Formula; Symmetry; Method; Atomic volume [Å³ per atom]; lab value
Ge1 Mn9; P4/m; r2SCAN; 14.3; -
S31 Si16; P1; r2SCAN+rVV10; 21.9; -
Be2 C3 Si2; P42/nmc; r2SCAN+rVV10; 8.8; -
Bi1 Na1 Pb2 S4; P2/m; r2SCAN+rVV10; 24.6; -
LuFe2P2; I4/mmm; r2SCAN; 13.1; -
Ag7 Al16 Br1 Cu8 S32; Cmm2; r2SCAN; 19.8; -
rock-salt TlCl; Fm-3m; r2SCAN+rVV10; 32.2; TlCl (Pm-3m): volume = 29.68 Å³/atom (diffraction)
C1 Hf7 O16; P21; r2SCAN; 11.4; -
Cs2W2O7; P21/c; r2SCAN+U+rVV10; 16.6; -
B2 Ru3; P63/mmc; r2SCAN; 10.8; -
Li1 O2 Pr1; P21/c; r2SCAN; 12.7; -
Ba1 Cu2 O4; C2/m; r2SCAN+rVV10; 15.4; -
Fe2PtB; Cmcm; r2SCAN; 11.2; -
KLaAu2Sb2; P63/mmc; r2SCAN; 29.5; -
Ag8 Al7 O16 Zn1; R-3m; r2SCAN; 11.1; -
Hf6Ta2PbSnB14; P3m1; r2SCAN; 11.5; -